Computed values

Compound; Symmetry; System; Method; Result; measured
AsLuPd; P-62m; -; r2SCAN meta-GGA; formation energy -1.23 eV/atom; -
FeLiPt2; P4/mmm; -; r2SCAN meta-GGA; "density 13.94 g/cm³; energy above competing phases 72 meV/atom; cohesive energy 4.84 eV/atom; states at Fermi level 0.39 per eV per atom"; -
BaCdS4Si; I222; -; HSEsol; computed band gap 3.69 eV; -
F6MnPd; P-31c; -; r2SCAN+U; "density 4.53 g/cm³; energy above competing phases 45 meV/atom"; -
Br2I2Nb; Immm; -; HSE06 hybrid DFT; computed least direct gap 1.74 eV; -
CdNY3; Pm-3m; -; r2SCAN meta-GGA; "density 5.82 g/cm³; cohesive energy 4.64 eV/atom; states at Fermi level 0.35 per eV per atom"; -
Co(OH)2; Fdd2; -; r2SCAN meta-GGA; volume 9.1 Å³/atom; -
ClIPb; Pnma; -; rev-vdW-DF2; magnetic moment 0.00 μB/atom; -
Li2BeSiO4; C2221; -; r2SCAN meta-GGA; volume 9.0 Å³/atom; Li2BeSiO4 (Pc): volume = 8.88 Å³/atom (diffraction)
Ir3Mn; Pm-3m; -; r2SCAN meta-GGA; "largest atomic moment 3.41 μB; magnetisation 0.00 T; size of the spin polarisation at Fermi level 0.0 %; lead of parallel spins over the best other order -40 meV per magnetic atom"; -
Fe5LiO8; R3m; -; HSE06 hybrid DFT; computed band gap 2.31 eV; Li0.5Fe2.5O4 (alloy): optical gap = 2.4 eV (absorption edge, (111) epitaxial film on sapphire)
NaO2V; R-3m; -; r2SCAN+U+rVV10; density 4.25 g/cm³; -
Na5O4Tl; Pmmn; -; r2SCAN meta-GGA; magnetic moment 0.00 μB/atom; -
Ir5NiSi4; P-3m1; -; r2SCAN meta-GGA; formation energy -0.64 eV/atom; -
Bi3Br2CuTe4; P31m; -; HSE06 hybrid DFT; computed least direct gap 1.47 eV; -
Al2O6SrTh; I4/mmm; ion: H, by: interstitial; the learned potential PET-MAD (on structures that it relaxed and DFT didn't); "migration barrier for interstitial H, by a learned potential 0.35 eV; migration barrier for interstitial H in all three directions, by a learned potential 0.58 eV"; -